Q: What does PBEsol+D3(BJ) give for GeF4 in I-43m (at 2 GPa)?
A: The lowest zone-centre optic mode frequency (negative when imaginary) is 148.7 cm-1.

Task: estimate the PET-MAD-S 1.6 (machine-learned potential) result for InSnBr3 in C2/m, #12.
Answer: Debye temperature from elastic wave velocities 100.1 K

Task: estimate the r²SCAN result for Cs2SeF2Cl4 in I4/mmm.
Answer: atomic volume 29 Å3/atom

Q: What does HISS+SOC give for BaZnOSe in P3m1 (on the lattice of BaZnOTe)?
A: The lowest zone-centre optic mode frequency (negative when imaginary) is 65.71 cm-1.

Task: estimate the HSE result for NiAs-type NbS in P63/mmc (+1% uniaxial strain along [1-100]).
Answer: lowest zone-centre optic mode frequency (negative when imaginary) 149.7 cm-1

Task: estimate the HSE12s result for Nb6Cr in C2/m, #12 (-1% uniaxial strain along [100]).
Answer: theoretical band gap 0.0 eV

Q: What does r²SCAN give for Nb3Mn2Pd in P4/mmm?
A: The unit-cell parameter a is 2.969 Å, the c is 10.21 Å, the theoretical density is 9.136 g cm⁻³, the average nearest-neighbour interatomic distance is 2.659 Å and the average distance from Pd to its 12 nearest neighbors is 2.918 Å.

Experimentally, unstrained TeO2 (phase not stated) has a refractive index of 2.35 (visible).
Q: What does HSE06+BSE give for TeO2 in C2, #5 (-1.5% biaxial strain in the (100) plane)?
A: The exciton binding energy (lowest direct state) is 0.436 eV, the E_X (lowest bright state) is 3.961 eV and the index of refraction n at a wavelength of 589 nm accounting for electron-hole attraction is 2.402.

Task: estimate the r2SCAN+D3(BJ) result for Y4Ge2Br3Cl in Cm, #8.
Answer: hole effective mass m_h* harmonically averaged over directions 0.568 m_e, highest Γ-point phonon frequency of the simulation cell 231.0 cm-1 and formation energy referenced to the P-3m1 phases of Y2GeCl2 and Y2GeBr2 1.270 meV per atom

Task: estimate the MACE-MPA-0 (machine-learned potential) result for Zr4In3 in P6/mmm, #191.
Answer: C44 47.11 GPa, polycrystalline Poisson's ratio ν (Hill average) 0.263, v_L (polycrystal) 4.565 km/s, transverse sound velocity v_t of the polycrystalline aggregate 2.590 km/s and Debye temperature from elastic wave velocities 304.5 K

When unstrained V3Si (Pm-3n) is measured, the volume is 13.15 Å³/atom (diffraction).
Task: estimate the AM05 result for A15 V3Si in Pm-3n (-3% uniaxial strain along [110]).
Answer: atomic volume 12 Å3/atom

Task: estimate the HSE result for Pt2Al in Fm-3m, #225.
Answer: theoretical band gap 0.0 eV

Measurements on Cd2ZnSe3 (alloy, P63mc) find a band gap of 1.99 eV (295 K, photoluminescence).
Q: What does OFR2 give for Cd2ZnSe3 in P3m1?
A: The theoretical direct band gap is 0.808 eV.

Task: estimate the GGA-PBEsol result for Ag5Co in P4/mmm.
Answer: bulk modulus 130 GPa

Measurements on MnO2 (P42/mnm) find a volume of 9.25 Å³/atom (diffraction).
Task: estimate the r2SCAN+rVV10 result for CdI2-type MnO2.
Answer: atomic volume 10 Å3/atom

Task: estimate the mBEEF result for ordered Cd0.8Mg0.2Se in R-3m, #166.
Answer: theoretical band gap 0.4 eV

Q: What does HSE give for MnIr2Ga in Fm-3m, #225?
A: The heat of formation is -0.6 eV atom⁻¹.

Q: What does r²SCAN give for Li2SrI4 in C2/m?
A: The static dielectric constant κ is 6.

Task: estimate the vdW-DF-cx result for NiO2 in P63mc (-0.75% biaxial strain in the (0001) plane) (remark: doubtful: it relaxed to a cell whose proportions differ from the given one's by over 8%).
Answer: atomic volume 9 Å3/atom

As measured, unstrained Fe3Ge (P63/mmc) has a volume of 12.21 Å³/atom (diffraction).
Q: What does SevenNet-l3i5 (machine-learned potential) give for Fe3Ge in Pm-3m (+0.8% biaxial strain in the (001) plane)?
A: The atomic volume is 12 Å3/atom.

Q: What does r²SCAN give for BaPt4In in F-43m, #216?
A: The lowest zone-centre optic mode frequency (negative when imaginary) is 52.88 cm-1.

Task: estimate the r²SCAN result for TaTiSb in P4/nmm (on the lattice of HfTiSb).
Answer: average nearest-neighbour interatomic distance 2.825 Å and average of the 5 shortest interatomic distances from the Ta site 2.889 Å

Task: estimate the LDA result for TiFeCoSi in F-43m, #216 (+1.5% biaxial strain in the (001) plane, other dimensions held).
Answer: N(E) within ~0.2 eV of E_F 0.640 states/eV per atom and ⟨v_F⟩ 1.881 10⁵ m/s

Q: What does vdW-DF-cx give for ScHfAl4 in F-43m?
A: The N(E) within ~0.2 eV of E_F is 0.347 states/eV per atom, the Hill shear modulus is 89.36 GPa, the aggregate Young's modulus Y (VRH) is 209.9 GPa, the C11 is 238.4 GPa, the C12 is 42.15 GPa and the C44 is 83.96 GPa.